Calculated properties

molybdenum diarsenide (MoAs2) in #36, +2% biaxial strain parallel to (001) by r2SCAN-L → theoretical band gap 0.00 eV; vs experiment: unstrained MoAs2 (C2/m): band gap = 0 eV (a metal, no gap)
MgZnO2 in #12 by r2SCAN → theoretical band gap 2.80 eV; vs experiment: MgZnO2 (alloy, P63mc): band gap = 4.5 eV (film)